DFT results

According to GW (G0W0@PBE), α-AlH3 (biaxial ε_∥ = -0.8%, (0001) plane) has a computed band gap of 4.27 eV. In experiments on unstrained AlH3 (R-3c), the optical gap is 3.72 eV (powder, UV-vis diffuse reflectance absorption edge).
According to r2SCAN+rVV10, GeSi2O6 (C222) (-2.25% uniaxial strain along [001]) has a computed band gap of 5.25 eV.
At the DFT-PBEsol level, CO4Ti (I41/amd) shows a computed band gap of 2.00 eV.
According to DFT-PBEsol, CdHg2Se4Sn (Pmmm) has a computed band gap of 0.00 eV.